ordered Ba3Hf0.5Zr1.5O7 [Amm2] | r²SCAN | volume 16.0 Å^3/atom
zircon-type HfSiO4, +0.5% [001] uniaxial strain | AM05 | volume 10.7 Å^3/atom [experimental value: unstrained HfSiO4 (I41/amd): volume = 10.73 Å³/atom (diffraction)]
GdTiO3 [P63/mmc] | GGA-PBEsol | volume 12.9 Å^3/atom
ordered In0.6Al0.4Sb0.6As0.4 [Cm], (001)-plane biaxial strain: -2% | MACE-MPA-0 (machine-learned potential) | volume 29.9 Å^3/atom
SrCaCoMoO6 [P4/n] | SevenNet-l3i5 (machine-learned potential) | volume 12.4 Å^3/atom
Zr3VN [C2/m] | PET-OMAD-S (machine-learned potential) | volume 17.0 Å^3/atom
MnRh2WO8 [Cmmm], (100)-plane biaxial strain: -1.2% | GGA-PBEsol | volume 10.1 Å^3/atom
ordered PbSe0.8Te0.2 [P-6m2] | PET-OMat-S (machine-learned potential) | volume 38.3 Å^3/atom
MgSn3N4 [Pm-3m] | GGA-PBEsol | volume 12.7 Å^3/atom
Sr2Zn3Al5 [P-4m2], (110)-plane biaxial strain: +1.5% | GGA-PBEsol | volume 21.0 Å^3/atom
ordered Cs0.5Rb0.5LaO2 [P-6m2], -3% [1-100] uniaxial strain | HSE06 | volume 20.1 Å^3/atom
Zr3GeO8 [I-42m] | GGA-PBEsol | volume 10.9 Å^3/atom [experimental value: volume = 10.91 Å³/atom (diffraction)]